{"formula": "lithium hexafluorohafnate", "sg": "P-31m, trigonal", "xc": "HSE06 hybrid DFT", "calculated smallest direct gap [eV]": 10.04}
{"formula": "KCdP", "sg": "P-6m2", "xc": "HSE06 hybrid DFT", "calculated smallest direct gap [eV]": 0.959}
{"formula": "GaInMgO4", "sg": "R3m, rhombohedral", "case": "(0001) in-plane biaxial strain of -3%", "xc": "HSE06 hybrid DFT", "calculated smallest direct gap [eV]": 4.025}
{"formula": "c-boron phosphide", "case": "under uniaxial strain of -2% in the [110] direction", "expt.": "BP (F-43m): smallest direct gap = 4.25 eV (film, photo- and electroreflectance)", "xc": "DFT-LDA", "calculated smallest direct gap [eV]": 3.114}
{"formula": "lanthanum oxide", "sg": "R-3c, rhombohedral", "expt.": "La2O3 (C-form, Ia-3): optical gap = 5.6 eV (film, onset of strong absorption, UV absorption edge)", "xc": "DSH", "calculated smallest direct gap [eV]": 6.549}
{"formula": "HgCdZn2S3Se", "sg": "Amm2, orthorhombic", "xc": "ωB97X", "calculated smallest direct gap [eV]": 6.036}
{"formula": "TiSi3C4", "sg": "P3m1, trigonal", "case": "uniaxial strain ∥ [1-100]: +2.4%, transverse dimensions constant", "xc": "M08-HX", "calculated smallest direct gap [eV]": 4.437}
{"formula": "corundum-type indium sulfide", "case": "(11-20) in-plane biaxial strain of -2%", "expt.": "unstrained In2S3 (β, I41/amd): smallest direct gap = 2.03 eV (300 K, optical)", "xc": "r2SCANh", "calculated smallest direct gap [eV]": 1.953}
{"formula": "chalcopyrite-type zinc germanium phosphide", "case": "(001) in-plane biaxial strain of -1%", "expt.": "unstrained ZnGeP2 (I-42d): smallest direct gap = 2.34 eV (300 K, reflectance spectra)", "xc": "DD-RSH-CAM", "calculated smallest direct gap [eV]": 2.098}
{"formula": "In3Ga5Se5S3", "sg": "P3m1", "case": "at 2 GPa", "xc": "HISS", "calculated smallest direct gap [eV]": 2.023}
{"formula": "Bi2CdSr2", "sg": "Cmc2_1, orthorhombic", "xc": "HSE06 hybrid DFT", "calculated smallest direct gap [eV]": 0.458}
{"formula": "Pt3PdHf4Ge4", "sg": "P-43m, cubic", "xc": "rSCAN", "calculated smallest direct gap [eV]": 0.985}
{"formula": "Al2Ge4O11", "sg": "P-1, triclinic", "case": "using the Al2Si4O11 cell parameters", "xc": "rVV10", "remark": "doubtful", "calculated smallest direct gap [eV]": 1.788}
{"formula": "Au3Na2KSbP", "sg": "R3m, rhombohedral", "case": "(0001) plane strained biaxially by +1.6%, remaining dimensions unchanged", "xc": "r2SCAN+rVV10", "calculated smallest direct gap [eV]": 0.736}
{"formula": "cesium lead iodide", "sg": "Cmcm, orthorhombic", "xc": "RS-DDH", "calculated smallest direct gap [eV]": 3.764}
{"formula": "CuAuRb2Se2", "sg": "C2/m, monoclinic", "case": "under uniaxial strain of +2% in the [001] direction", "xc": "TASK", "calculated smallest direct gap [eV]": 2.440}